We ran GGA-PBEsol on B2 ScAg (Pm-3m) (+2% uniaxial strain along [001]) (remark: without LO-TO splitting) and found that its ω_max(Γ) is 167 cm^-1.
We ran GGA-PBEsol on B2 cobalt monoaluminide (Pm-3m) ([110] axis strained by +2.25%, remaining dimensions unchanged) (remark: without LO-TO splitting) and found that its ω_max(Γ) is 343 cm^-1.
We ran r2SCAN meta-GGA on B2 PdCu (remark: without LO-TO splitting) and found that its ω_max(Γ) is 213 cm^-1.
We ran MACE-MPA-0 (machine-learned potential) on C1 Ru1 Ti2 (P63/mmc) (remark: without LO-TO splitting) and found that its ω_max(Γ) is 520 cm^-1.
We ran MACE-MPA-0 (machine-learned potential) on Al1 Li1 Si1 (F-43m) (ε_biax = +1% in the (110) plane) (remark: without LO-TO splitting) and found that its ω_max(Γ) is 344 cm^-1.
We ran GGA-PBEsol on fluorite cadmium difluoride (under 10 GPa pressure) (remark: without LO-TO splitting) and found that its ω_max(Γ) is 349 cm^-1. Experimentally, CdF2 (Fm-3m) at ambient pressure has a highest zone-centre phonon of 315 cm⁻¹ (300 K, Raman scattering).
When Cu1 Ir1 (P-6m2) is calculated with DFT-LDA (remark: without LO-TO splitting), the ω_max(Γ) is 257 cm^-1.
We ran r2SCAN meta-GGA on N2 Nb1 Ti1 (P-3m1) (remark: without LO-TO splitting) and found that its ω_max(Γ) is 687 cm^-1.
When Ag1 Ta1 W2 (Cmm2) is calculated with GGA-PBEsol (remark: without LO-TO splitting), the ω_max(Γ) is 202 cm^-1.
When calcite-type magnesium carbonate (ε_biax = +1.6% in the (10-10) plane) is calculated with GGA-PBEsol (remark: without LO-TO splitting), the ω_max(Γ) is 1440 cm^-1. Measurements on unstrained MgCO3 (R-3c) find a highest zone-centre phonon of 1446 cm⁻¹ (single crystal, Raman).
When titanium(II) fluoride (TiF2) (Fm-3m) is calculated with GGA-PBEsol (remark: without LO-TO splitting), the ω_max(Γ) is 365 cm^-1.
We ran PET-OMAD-S (machine-learned potential) on CdHgSSe (P3m1) (remark: without LO-TO splitting) and found that its ω_max(Γ) is 255 cm^-1.
When hcp metallic silver (P63/mmc) is calculated with SCC-DFTB (tight binding) (remark: without LO-TO splitting), the ω_max(Γ) is 108 cm^-1.
When purple gold (AuAl2) (ε_biax = -0.8% in the (110) plane) is calculated with EAM (force field) (remark: without LO-TO splitting), the ω_max(Γ) is 196 cm^-1.
When C1 N1 Na1 O1 (R3m) (ε_biax = +1.5% in the (0001) plane) is calculated with GGA-PBEsol (remark: without LO-TO splitting), the ω_max(Γ) is 2260 cm^-1.
We ran GGA-PBEsol on Co1 Ti3 (P4/mmm) (remark: without LO-TO splitting) and found that its ω_max(Γ) is 272 cm^-1.
When Cu3Au-type PtCu3 (ε_biax = +1.5% in the (111) plane) is calculated with r2SCAN meta-GGA (remark: without LO-TO splitting), the ω_max(Γ) is 230 cm^-1.
We ran PET-OMat-S (machine-learned potential) on Cu2 Nb1 Ti1 (Pmmm) (remark: without LO-TO splitting) and found that its ω_max(Γ) is 256 cm^-1.
We ran PET-OMAD-S (machine-learned potential) on YNi2Si2 (I4/mmm) (remark: without LO-TO splitting) and found that its ω_max(Γ) is 381 cm^-1.
We ran DFT-LDA on Hf1 N2 Nb1 (P-6m2) (remark: without LO-TO splitting) and found that its ω_max(Γ) is 669 cm^-1.
We ran PET-MAD-S 1.6 (machine-learned potential) on C2 Si1 W1 (P3m1) (remark: without LO-TO splitting) and found that its ω_max(Γ) is 789 cm^-1.
When defect chalcopyrite zinc gallium sulfide is calculated with PET-OMAD-S (machine-learned potential) (remark: without LO-TO splitting), the ω_max(Γ) is 359 cm^-1.
When Bi1 Rb1 S2 (R-3m) is calculated with PET-OMAD-S (machine-learned potential) (remark: without LO-TO splitting), the ω_max(Γ) is 247 cm^-1.
We ran vdW-DF-C09 on LaScO3 (P-6m2) (remark: without LO-TO splitting) and found that its ω_max(Γ) is 647 cm^-1.